First-principles data

r²SCAN0 run on half-Heusler MnIrSn finished: energy of formation = -0.43 eV per atom
PBE run on EuSe2 in I4/mcm finished: energy of formation = -1.36 eV per atom
vdW-DF2 run on CuCd(SeO3)2 in P21/c finished: energy of formation = -0.95 eV per atom
vdW-DF-cx run on NaCrSi2O6 in C2/c finished: energy of formation = -2.55 eV per atom
r2SCAN run on CsBiGeS4 in P21/c finished: energy of formation = -0.78 eV per atom
LDA run on tetragonal TlInSe2 in I4/mcm finished: energy of formation = -0.47 eV per atom
HSE06 run on Rb4Ge(P2Se6)2 in Pca21 finished: energy of formation = -0.63 eV per atom
PBEsol run on orthorhombic perovskite TbScO3 finished: energy of formation = -3.64 eV per atom
r2SCAN run on C15 ScCo2 finished: energy of formation = -0.28 eV per atom [observed: formation enthalpy -97.5 kJ/mol (give or take 0.022, by direct synthesis calorimetry)]
r²SCANh run on A15 Nb3Ir finished: energy of formation = -0.55 eV per atom
PBEsol run on sulvanite Cu3NbS4 in P-43m finished: energy of formation = -0.62 eV per atom
LAK run on NaB15 in Imma finished: energy of formation = -0.08 eV per atom
r²SCAN+U run on spinel MnFe2O4 finished: energy of formation = -1.83 eV per atom [observed: formation enthalpy -293.5 kcal/mol (spinel, 298 K, galvanic cell EMF)]
RPBE run on CsGeI3 in R3m (remark: it relaxed far from the starting structure) finished: energy of formation = -0.86 eV per atom
r²SCAN+D4 run on CuCrO2 in R-3m finished: energy of formation = -1.80 eV per atom [observed: formation enthalpy -670.8 kJ/mol (delafossite 3R, powder, 298 K, third-law analysis of literature emf data with measured heat capacity)]
vdW-DF2 run on Ni4B3 in Pnma finished: energy of formation = -0.09 eV per atom [observed: formation enthalpy -179.1 kJ/mol, or -0.2652 eV/atom (orthorhombic, 298 K)]